In experiments on La4Ni3O10 (Cmce), a = 5.413, b = 27.96, c = 5.462 Å (diffraction, on the paper's own axes). We ran BLYP on orthorhombic Ruddlesden–Popper La4310 (space group Cmce, No. 64) and found that its lattice constant a is 5.478 Å, its lattice constant b is 28.674 Å and its lattice constant c is 5.616 Å. In experiments on In2Te3 (F-43m), the smallest direct gap is 1.14 eV (298 K). When In2Te3 (space group Imm2) (on the r2SCAN+rVV10 structure) is calculated with LAK, the theoretical least direct gap is 0.86 eV. Measurements on Cd2Re2O7 (Fd-3m) find a volume of 12.13 Å³/atom (diffraction). When cubic pyrochlore Cd$_2$Re$_2$O$_7$ is calculated with PBE0, the volume is 12 Å³ per atom. In experiments on CeN (Fm-3m), the formation enthalpy is -1.7 eV/atom (298 K). When B1 cerium mononitride is calculated with DFT (PBEsol), the formation energy is -1.6 eV per atom. Experiment gives CaSnO3 (Pnma) a bulk modulus of 163 GPa (high-pressure diffraction). When CaSnO3 (space group Pnma) is calculated with MS2, the bulk modulus is 152 GPa. As measured, Mn3B4 (Immm) has a = 2.96, b = 3.032, c = 12.86 Å (diffraction, on the paper's own axes). We ran DFT (r2SCAN) on manganese boride (Mn$_3$B$_4$) (space group Immm, No. 71) and found that its lattice constant a is 2.948 Å, its lattice constant b is 3.017 Å and its lattice constant c is 12.829 Å. In experiments on FeBr2 (P-3m1), a = 3.74 Å (CdI2 type). When ferrous bromide (FeBr$_2$) (space group P-3m1, No. 164) is calculated with DFT-LDA, the lattice constant a is 3.562 Å and the lattice constant c is 6.015 Å. Experiment gives NaNO2 (Imm2) a volume of 13.92 Å³/atom (diffraction). We ran B3LYP on ferroelectric sodium nitrite and found that its volume is 14 Å³ per atom. In the lab, SnGeS3 (P21/c) shows a band gap of 2.23 eV. When SnGeS$_3$ (space group P2$_1$/c, No. 14) (on the r2SCAN+rVV10 structure) is calculated with QSGW with the vertex, the theoretical band gap is 2.7 eV. In experiments on CrB (Cmcm), the volume is 8.50 Å³/atom (diffraction). When CrB (space group Cmcm) is calculated with revPBE+D3, the volume is 8 Å³ per atom. We ran DFT (PBEsol) on thallium mercury telluride (Tl$_2$Hg$_3$Te$_4$) (space group C2/c, No. 15) and found that its lattice constant a is 12.609 Å, its lattice constant b is 7.433 Å, its lattice constant c is 13.594 Å and its cell angle β is 118.34 degrees. Experimentally, RuS2 (Pa-3) has a band gap of 1.4 eV (laurite, approximate value). When pyrite-type ruthenium disulphide (space group Pa-3, No. 205) (on the r2SCAN structure) is calculated with LAK, the theoretical band gap is 1.1 eV. We ran r²SCANh on filled skutterudite LaFe$_4$Sb$_{12}$ and found that its spin moment of Fe is 1.97 μB. Measurements on Na2Se (Fm-3m) find a = 6.823 Å (antifluorite). When antifluorite Na2Se (space group Fm-3m) is calculated with rVV10, the lattice constant a is 6.816 Å. When potassium sodium tin selenide (K$_3$NaSn$_3$Se$_8$) (space group P4/nbm, No. 125) is calculated with vdW-DF2, the formation energy is -0.8 eV per atom. Experiment gives Bi2MoO6 (orthorhombic gamma phase (Aurivillius), Pca21) a band gap of 2.73 eV (powder, UV-Vis diffuse reflectance). We ran r²SCANh on bismuth molybdenum oxide (Bi$_2$MoO$_6$) (space group P2$_1$/c, No. 14) and found that its theoretical band gap is 3.7 eV. As measured, TlSe (I4/mcm) has a formation enthalpy of -61.3 kJ/mol (298 K). When tetragonal TlSe (space group I4/mcm) is calculated with revTPSS, the formation energy is -0.3 eV per atom. As measured, MgB2 (P6/mmm) has a = 3.086, c = 3.524 Å (hexagonal). When AlB2-type magnesium diboride (space group P6/mmm, No. 191) is calculated with rev-vdW-DF2, the lattice constant a is 3.072 Å and the lattice constant c is 3.506 Å. In the lab, GdPt2 (Fd-3m) shows a = 7.577 Å (C15 Cu2Mg type). When the Gd-Pt compound GdPt$_2$ (space group Fd-3m, No. 227) is calculated with PBE0, the lattice constant a is 7.678 Å. In experiments on IrS2 (Pnma), a = 19.791, b = 3.567, c = 5.624 Å (diffraction, on the paper's own axes). When IrS2 (space group Pnma) is calculated with hybrid DFT (HSE06), the lattice constant a is 19.741 Å, the lattice constant b is 3.571 Å and the lattice constant c is 5.622 Å. We ran B3LYP on the Rh-Ti-Sn compound Rh$_2$TiSn (space group I4/mmm, No. 139) and found that its lattice constant a is 4.170 Å and its lattice constant c is 7.350 Å. When EuTiO3 (perovskite, slightly tetragonal at low temperature, I4/mcm) is measured, the saturation moment per atom is 1.346 μB (powder, SQUID magnetometry). When perovskite europium titanium oxide (space group Pm-3m, No. 221) is calculated with r²SCAN+rVV10 (remark: in its own antiferromagnetic order), the net magnetic moment is 0.0 μB per atom. Experimentally, AgInTe2 (I-42d) has a formation enthalpy of -115.1 kJ/mol, or -0.2982 eV/atom (powder, 298 K, solid-state EMF at 420-489 K). We ran DFT (r2SCAN) on chalcopyrite silver indium telluride and found that its formation energy is -0.4 eV per atom. When KFeO2 (Pbca) is measured, the ordered moment is 3.91 μB (for Fe). When potassium ferrite (KFeO$_2$) (space group Pbca, No. 61) is calculated with HSEsol, the spin moment of Fe is 3.68 μB. When CsLaP$_4$O$_{12}$ (space group P2$_1$, No. 4) is calculated with r²SCANh, the formation energy is -2.7 eV per atom. Experiment gives Bi2Hg3S2Cl8 (C2/m) a band gap of 3.26 eV (optical measurement). When Bi$_2$Hg$_3$S$_2$Cl$_8$ (space group C2/m, No. 12) (on the r2SCAN+rVV10 structure) is calculated with G0W0@r²SCAN, plus r²SCAN's shift by spin-orbit coupling, the theoretical band gap is 4.0 eV. We ran SCAN on uranium tetraboride (UB$_4$) (space group P4/mbm, No. 127) and found that its spin moment of U is 1.47 μB. Measurements on BiFeO3 (R3c) find a volume of 12.36 Å³/atom (296 K, diffraction). When rhombohedral BFO (space group R3c, No. 161) is calculated with PBE0, the volume is 13 Å³ per atom. We ran vdW-DF3-opt2 on Heusler Ru$_2$HfSn (space group Fm-3m, No. 225) and found that its volume is 16 Å³ per atom. In the lab, Y3Al5O12 (Ia-3d) shows an optical gap of 6.2 eV (garnet, approximate, ultraviolet absorption). We ran B3LYP on YAG (Y3Al5O12) (space group Ia-3d) (on the r2SCAN structure) and found that its theoretical least direct gap is 6.64 eV. Experiment gives WSi2 (I4/mmm) a bulk modulus of 222 GPa. We ran B3LYP on α-tungsten disilicide and found that its bulk modulus is 212 GPa. Measurements on Na2ZnGe2Se6 (I4/mcm) find a volume of 25.62 Å³/atom (293 K, diffraction). When Na2ZnGe2Se6 (space group I4/mcm) is calculated with r²SCAN-L, the volume is 26 Å³ per atom.